First-principles data

According to PET-MAD-S 1.6 (machine-learned potential), nisbite (nickel diantimonide) ((010) in-plane biaxial strain of -1.6%) has a lowest zone-center optical phonon frequency (negative if imaginary) of 87.70 cm-1.
According to PBEsol, HfCo2Si2 (I4/mmm, no. 139) (under uniaxial strain of +1.6% in the [001] direction) has a lowest zone-center optical phonon frequency (negative if imaginary) of 140.7 cm-1.
At the SevenNet-0+D3(BJ) (machine-learned potential) level, BaCaTi2O6 (P4mm) shows a lowest zone-center optical phonon frequency (negative if imaginary) of -86.78 cm-1.
According to LDA, RuSi2 (Fm-3m, no. 225) (at the lattice parameters of NiSi2) has a lowest zone-center optical phonon frequency (negative if imaginary) of 367.3 cm-1.
At the PBEsol level, PZT 50/50 (Pb2ZrTiO6) (I4mm, no. 107) (under biaxial strain of +1.5% in the (001) plane, other dimensions fixed) shows a lowest zone-center optical phonon frequency (negative if imaginary) of -38.49 cm-1, a mean electronic dielectric constant ε∞ of 6.790, a polarization-averaged long-wavelength refractive index of 2.606 and an optical birefringence (extraordinary minus ordinary) of -0.050. In experiments on PbZr0.5Ti0.5O3 (alloy, P4mm), the refractive index is 2.54 (film, ellipsometry at 633 nm). In experiments on PbZr0.5Ti0.5O3 (perovskite, P4mm), the electronic permittivity is 5.64 (film, spectroscopic ellipsometry).
At the PET-OMat-S (machine-learned potential) level, Mg4Cd4S5Se3 (R3m) shows a lowest zone-center optical phonon frequency (negative if imaginary) of 21.00 cm-1.
At the SevenNet-0 (machine-learned potential) level, NbTiSr2O6 (P4/mmm, no. 123) shows a lowest zone-center optical phonon frequency (negative if imaginary) of 77.73 cm-1.
At the PET-OMAD-S (machine-learned potential) level, In2PAs (P-4m2, no. 115) (under uniaxial strain of +1.5% in the [001] direction) shows a lowest zone-center optical phonon frequency (negative if imaginary) of 59.44 cm-1.